Computed values

Crystal, Symmetry, Case, Theory, Remark, Result, lab value
aluminium iodide (AlI3), -, "2D form, ε_biax = +1% in plane", r2SCAN meta-GGA, -, electron affinity 3.6 eV, -
cuprous bromide-IV, P4/nmm, biaxially strained by +0.75% in the (001) plane, PBE+D3(BJ), -, lattice constant a 3.825 Å; longest distance from Cu to its first shell of neighbours 2.704 Å, -
Sr-Ca-Ni-Zn compound SrCaNi5Zn5, Cmm2, -3% [100] uniaxial strain, DFT (PBE), -, longest distance from Zn to its first shell of neighbours 2.625 Å; mean transverse strain 0.812 %, -
LAO (LaAlO3), Imma, "under biaxial strain of +3.6% in the (001) plane, other dimensions fixed", r²SCAN+D4, -, "energy relative to the unstrained cell 38.76 meV/atom; mean in-plane stress, positive in tension 15.26 GPa", -
TaNbP2, P-6m2, -, rSCAN, doubtful: it includes the strain energy of another functional's geometry, formation energy -1.1 eV per atom, -
rock salt hafnium mononitride, -, biaxially strained by -0.8% in the (001) plane, revPBE, -, volume 12 Å³ per atom, unstrained HfN (Fm-3m): volume = 11.53 Å³/atom (diffraction)
ordered Cd0.5Zn0.5S0.5Se0.5, P3m1, biaxially strained by +1.5% in the (11-20) plane, MACE-MPA-0 (machine-learned potential), -, "energy relative to the unstrained cell 3.121 meV/atom; mean in-plane stress, positive in tension 1.325 GPa", -
yttrium aluminum silicide (YAl2Si2), P-3m1, at a pressure of 6 GPa, SevenNet-0 (machine-learned potential), without LO-TO splitting, highest zone-center phonon 377 cm⁻¹, -
potassium lanthanum tin oxide (KLaSn2O6), P4/mmm, biaxially strained by -1.6% in the (100) plane, DFT (PBEsol), -, lattice constant c 8.045 Å; density 6.484 g/cm³; mean distance to the nearest neighbour 2.164 Å; shortest distance from La to its first shell of neighbours 2.651 Å; longest distance from La to its first shell of neighbours 2.853 Å; strain normal to the (100) plane 0.971 %, -
ThRh2Si2, I4/mmm, -, r2SCAN meta-GGA, -, lowest optical phonon at the zone centre (negative if imaginary) 114.0 cm⁻¹, -
Ga4N, Pm-3m, -, WC, -, calculated band gap 0.0 eV, -
Sc2BiRuO6, R3, -, DFT (PBEsol), -, magnetic moment 0.1 μB per atom, -
spinel Ga2ZnO4, Fd-3m, -, DFT (PBE), -, formation energy -1.8 eV per atom, -
wurtzite cadmium sulphide, P63mc, sheared by +2.25% between the [11-20] and [0001] axes, HSE06@PBE, -, calculated band gap 1.9 eV, unstrained CdS (P63mc): band gap = 2.42 eV (bulk)
ordered PdHg0.5Mg0.5O2, C2/m, -, DFT-LDA, -, volume 13 Å³ per atom, -
GeMnO3, R-3, -, HSE06 hybrid DFT, -, magnetic moment 0.6 μB per atom, -
cobalt nickel silicide (CoNi3Si4), Pm, biaxially strained by -1.5% in the (010) plane, GFN1-xTB (tight binding), doubtful: it relaxed to a cell whose proportions differ from the given one's by over 8%, "energy relative to the unstrained cell 2.162 meV/atom; mean in-plane stress, positive in tension -1.977 GPa", -
selenium (Se), Pbam, at a pressure of 1 GPa, DFT (PBE), -, volume 25 Å³ per atom, "Se (P21/c) at ambient pressure: volume = 29.81 Å³/atom (299 K, diffraction)"
Mn6ZnGaN2, Fm-3m, -, PET-OMat-S (machine-learned potential), -, formation energy -0.3 eV per atom, -
ordered Hf0.5Zr0.5SSe, -, "2D form, ε_biax = +2% in plane", PET-OMat-S+D3(BJ) (machine-learned potential), without LO-TO splitting, highest zone-center phonon 297 cm⁻¹, -
gold cadmium zirconium selenide (Au6CdZrSe6), R3, -, DFT (PBEsol), without LO-TO splitting, highest zone-center phonon 235 cm⁻¹, -
scandium lead niobium oxide (ScPb2NbO6), Amm2, "under biaxial strain of -1.5% in the (001) plane, other dimensions fixed", WC, -, calculated smallest direct gap 2.661 eV, "unstrained ScPb2NbO6 (alloy, Pm-3m): band gap = 3.2 eV (optical absorption edge)"
ordered ZnSe0.4Te0.6, R3m, -, DFT (PBE), -, density 5.309 g/cm³; mean distance to the nearest neighbour 2.560 Å; lattice constant a 4.253 Å; lattice constant c 51.96 Å; mean distance from the Zn site to its 4 nearest neighbours 2.604 Å, -
gallium(III) phosphide (GaP), P63/mmc, -, PET-OMAD-S (machine-learned potential), -, volume 17 Å³ per atom, GaP (F-43m): volume = 20.24 Å³/atom (diffraction)